Compound	Space group	Case	Functional	Remark	Result	measured
Ta₃NbO₁₀	#6	+1.5% [100]/[001] shear strain	GGA-PBE	-	total energy per atom referenced to zero strain 0.560 meV atom⁻¹; shear stress 0.838 GPa	-
A15 Ti₃Ir	#223	(111)-plane biaxial strain: -3%	r²SCAN	-	unit-cell edge length a 4.976 angstrom; density ρ 9.085 g/cm3; average nearest-neighbour interatomic distance 2.539 angstrom; shortest Ti–X distance (X in the first shell) 2.493 angstrom; distance from titanium to the furthest atom in its first coordination sphere 3.133 angstrom; strain component in the direction normal to (111) 4.385 %	unstrained Ti3Ir (A15, Pm-3n): a = 5.008 Å
TaNb₃N₄	#25	-	PET-OMAD-S (machine-learned potential)	-	volume per atom 10.4 Å3/atom	-
BaSrPb2O6	Fm-3m	on the lattice of BaSrTi2O6	MACE-MPA-0 (machine-learned potential)	-	G_Hill 105.2 GPa; polycrystalline Young's modulus (Hill) 283.3 GPa; elastic stiffness coefficient c11 568.4 GPa; elastic stiffness coefficient c12 177.2 GPa; elastic stiffness coefficient c44 67.60 GPa; ν_VRH 0.346	-
SrCa2F6	P-3m1	-	r²SCAN	-	bulk modulus 83 GPa	-
HfSSe	-	two-dimensional (2D) nanosheet, biaxial in-plane strain ε = +0.8%	PW91	without LO-TO splitting	highest-frequency Γ mode without LO–TO splitting 296 cm^-1	-
Ti₄TaNb₂Al₉	#47	(010)-plane biaxial strain: +2%	DFT-LDA	-	DOS near E_F (about ±0.4 eV) 0.639 states/eV per atom; total energy per atom referenced to zero strain 10.44 meV atom⁻¹; mean biaxial stress (tension positive) 5.402 GPa	-
MgCd2HgTe4	Cm	-	HSE06@PBE	-	calculated E_g 1.32 eV	-
MgCdZnO3	P3m1	-2% biaxial strain in the (11-20) plane	GGA-PBEsol	doubtful	average ε_∞ 4.989; directionally averaged long-wavelength refractive index 2.234	-
CdZnTe₂	#115	-	PBE+D3(BJ)	-	volume per atom 31.3 Å3/atom	-
Ge2SeS	P4/mmm	-	GGA-PBEsol	-	G_Hill 51.16 GPa; polycrystalline Young's modulus (Hill) 123.2 GPa; elastic stiffness coefficient c11 135.2 GPa; elastic stiffness coefficient c12 65.39 GPa; elastic stiffness coefficient c13 7.24 GPa; elastic stiffness coefficient c33 193.1 GPa	-
Nb₄P₂O	#187	-	LDA (VWN)	-	DOS near E_F (about ±0.2 eV) 0.475 states/eV per atom	-
Ga₂AlAs₃	#8	-	MACE-MPA-0 (machine-learned potential)	-	volume per atom 23.7 Å3/atom	-
Li₇NbO₆	#146	(101̄0)-plane biaxial strain: +3%	PET-OMAD-S (machine-learned potential)	-	volume per atom 9.5 Å3/atom	-
MoWB₂	#109	-	GGA-PBE	-	formation energy per atom -0.45 eV/atom	-
CdGeAs₂	#25	-	r²SCAN	doubtful: it includes the strain energy of another functional's geometry	relative energy vs. I4̄2d ordering 71.61 meV atom⁻¹	-
CsMnI₃	#194	(0001)-plane biaxial strain: +1%	GGA-PBE	-	volume per atom 43.0 Å3/atom	unstrained CsMnI3 (P63/mmc): volume = 40.42 Å³/atom (diffraction)
PtPd₂Ni₅Si₈	#6	(100)-plane biaxial strain: -3%	GGA-PBEsol	-	volume per atom 12.5 Å3/atom	-
MnHg₂S₃	#119	-	GGA-PBEsol	-	largest atomic spin magnetic moment 3.788 Bohr magnetons	-
CaSnPbCl₆	#149	(0001)-plane biaxial strain: -2.4%	GGA-PBEsol	-	volume per atom 28.8 Å3/atom	-
FeCl₂	#12	in the MnCl₂ lattice	rev-vdW-DF2	-	calculated E_g 0.00 eV	-
Ba₂TiPbO₆	#123	at 7.5 GPa	GGA-PBE	-	volume per atom 13.9 Å3/atom	-
rock-salt LaSb	-	+2% equibiaxial strain in (001), other strain components zero	GGA-PBE	without LO-TO splitting	highest-frequency Γ mode without LO–TO splitting 120 cm^-1	-
Pb2ZrTiO6	P4mm	-2.4% biaxial strain in the (001) plane	GGA-PBEsol	-	strain component in the direction normal to (001) 5.643 %	-
SiGe	#186	(0001)-plane biaxial strain: -3%	PET-OMat-S (machine-learned potential)	-	lowest q = 0 optical phonon frequency ν_opt (minus sign if imaginary) 54.04 cm^-1	-
chalcopyrite AgAlSe₂	-	(110)-plane biaxial strain: -3%	GGA-PBE	without LO-TO splitting	highest-frequency Γ mode without LO–TO splitting 359 cm^-1	-
Nb₂S₃Se	-	two-dimensional (2D) nanosheet	GGA-PBE	-	DOS near E_F (about ±0.2 eV) 0.814 states/eV per atom	-
BiVAs₂Cl₂	#6	-	PBE+D3(BJ)	-	DOS near E_F (about ±0.2 eV) 0.523 states/eV per atom; spin polarisation near the Fermi level 22.91 %; largest atomic spin magnetic moment 1.669 Bohr magnetons	-
CsRbI8	Pc	-	PET-MAD-S 1.6 (machine-learned potential)	-	lowest q = 0 optical phonon frequency ν_opt (minus sign if imaginary) 13.74 cm^-1	-
Ti₂S₂Te	#109	in the Ga₂S₂Te lattice	GGA-PBE	-	DOS near E_F (about ±0.2 eV) 1.024 states/eV per atom; spin polarisation near the Fermi level 60.02 %; largest atomic spin magnetic moment 0.800 Bohr magnetons	-
Zn₃SeTe₂	#186	-	PBE0@PBE	-	calculated E_g (direct) 2.047 eV	-
GeSb₂Se₂Te₂	-	two-dimensional (2D) nanosheet	rev-vdW-DF2	doubtful	E_vac − E_VBM 4.80 eV	-